formula, space group, system, experimental value, theory, remark, average volume per atom [Å3/atom]
Ta2NbN3, "P-6m2, #187", -, -, DFT-PBEsol, -, 10.6
ZnAl, "Fd-3m, #227", -, -, DFT-r2SCAN, -, 15.8
AlAs, -, pressurized to 2 GPa, AlAs (F-43m) at ambient pressure: volume 22.67 Å³/atom (diffraction), DFT-r2SCAN, -, 22.3
Ag, Fm-3m, -, volume 16.87 Å³/atom (diffraction), PBE+SOC, -, 17.7
AgAuSn2, "P-3m1, #164", -, -, MACE-MPA-0 (machine-learned potential), -, 24.1
half-Heusler ScNiSb, F-43m, +1.2% uniaxial strain along [001], -, WC, -, 18.5
NaAsCO, "R3m, #160", -, -, SevenNet-0 (machine-learned potential), doubtful: it relaxed to a cell whose proportions differ from the given one's by over 8%, 36.4
CdHgSe2, "R3m, #160", -, -, DFT-PBEsol, -, 28.6
RuRhAl2, P4/mmm, 1 + 1 superlattice, -, PET-OMAD-S (machine-learned potential), -, 13.1
BaMg2Sb2, "P-3m1, #164", pressurized to 4.5 GPa, BaMg2Sb2 (P-3m1) at ambient pressure: volume 31.92 Å³/atom (diffraction), AM05, -, 29.0
L12 Pt3Sn, "Pm-3m, #221", pressurized to 9 GPa, Pt3Sn (Pm-3m) at ambient pressure: volume 16.00 Å³/atom (diffraction), DFT-PBEsol, -, 15.5
Na2In2SeS3, "Cm, #8", -, -, DFT-PBEsol, -, 21.5
NaNCO, "R3m, #160", -, volume 13.93 Å³/atom (diffraction), DFT-r2SCAN, -, 13.8
Li2O, "Fm-3m, #225", pressurized to 4 GPa, Li2O (Fm-3m) at ambient pressure: volume 8.18 Å³/atom (diffraction), rigid-ion Morse (force field), -, 8.0
rorisite (CaFCl), -, -, volume 17.23 Å³/atom (diffraction), PET-OMAD-S (machine-learned potential), -, 16.7
In3PSb2, "Imm2, #44", -, -, DFT (LDA), -, 30.1
AlBNAs, "R3m, #160", -, -, DFT-PBEsol, -, 12.4
beta-PdZn, "P4/mmm, #123", -, volume 14.06 Å³/atom (diffraction), DFT-r2SCAN, -, 13.9
NiAs-type NiTe, "P63/mmc, #194", -, volume 18.15 Å³/atom (diffraction), RPBE, -, 18.9
w-BN, -, -, BN (F-43m): volume 5.91 Å³/atom (diffraction), r2SCAN+D3(BJ), -, 5.9
A15 Mo3Si, -, -, volume 14.64 Å³/atom (diffraction), LAK, -, 15.1
GaBAsSb, "R3m, #160", -, -, DFT-r2SCAN, -, 20.5
zinc-blende BeS, "F-43m, #216", +1% strain applied along the [110] axis, -, rSCAN, -, 14.5
TaMo2, "Fmmm, #69", -, -, DFT (LDA), -, 15.7